compound & symmetry & case & functional & average volume per atom [Å³/atom] & experimental value \\
\hline
PdPt2Co3O6 & C2/m & - & PET-OMat-S (machine-learned potential) & 10.5 & - \\
ordered Ge$_{0.1}$Si$_{0.9}$ & R3m & -3% (0001) biaxial strain & SevenNet-0 (machine-learned potential) & 19.9 & - \\
RuIr$_{5}$ & C2/m & -2.4% [001] uniaxial strain & MACE-MPA-0 (machine-learned potential) & 14.1 & - \\
WO2Cl & P4/mmm & - & PET-OMat-S (machine-learned potential) & 18.8 & - \\
SnBi$_{2}$Se$_{2}$Te$_{2}$ & R3m & - & rev-vdW-DF2 & 31.2 & - \\
In2NAs & R3m & -2% biaxial strain in the (0001) plane & r2SCAN meta-GGA & 20.9 & - \\
zinc silicon nitride & P3m1 & +0.5% [0001] uniaxial strain & DFT (PBE) & 10.8 & - \\
γ-magnesium orthosilicate & - & -2% (001) biaxial strain & rigid-ion Morse (force field) & 9.5 & unstrained Mg2SiO4 (Fd-3m): volume = 9.36 Å³/atom (diffraction) \\
yttrium disilicide & P6/mmm & - & DFT (PBEsol) & 18.6 & volume = 17.71 Å³/atom (diffraction) \\
TiAlAs & Fdd2 & +1.2% (001) biaxial strain & PET-MAD-S 1.6 (machine-learned potential) & 16.2 & - \\
ordered Ru$_{2}$Ge$_{0.5}$Si$_{0.5}$ & P$\bar{6}$m2 & - & PET-OMat-S (machine-learned potential) & 13.8 & - \\
lead titanate & P4mm & - & rVV10 & 13.5 & volume = 12.66 Å³/atom (90 K, diffraction) \\
HfTi$_{2}$VSi$_{4}$ & Pmmm & - & PET-OMat-S (machine-learned potential) & 15.0 & - \\
RbSrFe$_{4}$As$_{4}$ & C2/m & - & SevenNet-l3i5 (machine-learned potential) & 19.4 & - \\
Ba4SbNbS8 & C2/m & - & SevenNet-l3i5 (machine-learned potential) & 28.6 & - \\
lonsdaleite (carbon) & - & - & rSCAN & 5.6 & volume = 5.66 Å³/atom (diffraction) \\
fluorite-type Al2Cu & Fm-3m & -2% biaxial strain in the (001) plane & EAM (force field) & 14.8 & unstrained Al2Cu (I4/mcm): volume = 14.96 Å³/atom (diffraction) \\
Si2Ge5C & P3m1 & - & DFT (PBEsol) & 19.2 & - \\
PtAl$_{5}$ & P4/mmm & - & DFT (PBE) & 15.9 & - \\
Ga$_{3}$AlP$_{3}$As & Cm & +3% (010) biaxial strain & DFT (PBE) & 22.8 & - \\
ZrTaNb$_{2}$N$_{4}$ & Pmm2 & -2% (001) biaxial strain & PET-MAD-S 1.6 (machine-learned potential) & 10.6 & - \\
Y$_{2}$Cr$_{5}$Mn & R3m & - & DFT (PBE) & 15.5 & - \\
vacancy-ordered double perovskite potassium hexabromostannate & Fm$\bar{3}$m & - & r2SCAN meta-GGA & 33.4 & - \\
Al$_{6}$NP$_{2}$As$_{3}$ & P3m1 & - & PET-OMat-S (machine-learned potential) & 20.3 & - \\